Cs7In7Al2S16 (P1) was studied in HSE06, where its computed bandgap energy equals 2.96 eV.

Within HSEsol, ordered Cs1.875Na0.125PdI2Cl4 (Imm2) is found to have a computed bandgap energy of 1.95 eV.

Within DD-r2SCANH, Li2O (Fm-3m) is found to have a computed bandgap energy of 8.83 eV. In the lab, it shows a band gap of 8.0 eV (single crystal).

In3P6N13 (R3m) was studied in HSE06, where its computed bandgap energy equals 3.87 eV.

o-HoMnO3 was studied in r2SCAN+U (remark: 4f levels left out), where its computed bandgap energy equals 0.54 eV. Measurements on HoMnO3 (P63cm) find an optical gap of 1.35 eV (powder, absorption edge).

Within HSE06, wurtzite CoO (P63mc) is found to have a computed bandgap energy of 2.25 eV.

La3YS6 (P21/m) (start: r²SCAN) was studied in GW (G₀W₀@r2SCAN), where its computed bandgap energy equals 1.99 eV.

Lu2GeO5 (C2/c) was studied in HSE06, where its computed bandgap energy equals 5.55 eV.

Within HSE06, Y11Al2Ge8 (I4/mmm) is found to have a computed bandgap energy of 0.00 eV.

Within r²SCAN, LaPd5In2 (I4/mmm) is found to have a computed bandgap energy of 0.00 eV.

Within HSE06, NaLiSiB3 (P63mc) is found to have a computed bandgap energy of 1.95 eV.

Li3GeS (R-3m) was studied in HSE06, where its computed bandgap energy equals 1.23 eV.

Within DD-r2SCANH with spin-orbit coupling, Tl2PbZrS4 (C2/c) is found to have a computed bandgap energy of 1.38 eV.

Tl3In3SiS8 (Cc) was studied in HSE06, where its computed bandgap energy equals 2.78 eV.

ordered MgHf0.5Ti0.5N2 (C2/c) was studied in an optimally tuned hybrid with spin-orbit coupling, where its computed bandgap energy equals 1.54 eV.

Sr16AcBi7Sc7TaO48 (P-1) was studied in HSE06, where its computed bandgap energy equals 3.42 eV.

IrAsTe (P213) was studied in DD-r2SCANH with spin-orbit coupling, where its computed bandgap energy equals 1.28 eV.

Within HSE06, ScInSiO5 (Pnma) is found to have a computed bandgap energy of 4.74 eV.

Within HSE06, RaB6 (Pm-3m) is found to have a computed bandgap energy of 0.69 eV.

Within HSE06, defect chalcopyrite CdAl2Te4 is found to have a computed bandgap energy of 2.57 eV.

NdCdAsO (P4/nmm) was studied in r²SCAN (remark: 4f levels left out), where its computed bandgap energy equals 1.43 eV.

Within r2SCAN+rVV10, Lu2TlB3 (P-3m1) is found to have a computed bandgap energy of 0.00 eV.

Within HSE06, Th2B2O7 (P-1) is found to have a computed bandgap energy of 6.34 eV.

SrAlGeN3 (Cc) was studied in HSE06, where its computed bandgap energy equals 4.27 eV.

Within r2SCAN+rVV10, Cs2Ir9Al7Sb2 (P4/nmm) is found to have a computed bandgap energy of 0.00 eV.

Within HSE06, BaCaSiO4 (P3) is found to have a computed bandgap energy of 6.34 eV.

GaAs (Pnnm) was studied in HSE06, where its computed bandgap energy equals 1.35 eV. Experiment gives GaAs (phase not stated) a band gap of 1.42 eV (298 K, direct, intrinsic).

Sc2Zr2N3 (C2/m) was studied in r²SCAN, where its computed bandgap energy equals 0.00 eV.

Within r2SCAN+rVV10, CdAlSbTe (Pmn21) is found to have a computed bandgap energy of 1.47 eV.

Within HSE06, YBiAl2O6 (Pmc21) is found to have a computed bandgap energy of 4.54 eV.

Within r2SCANh, Sr16Ti6IrTaO32 (P2/m) is found to have a computed bandgap energy of 2.21 eV.

BaBe13 (P4/mbm) was studied in r²SCAN, where its computed bandgap energy equals 0.00 eV.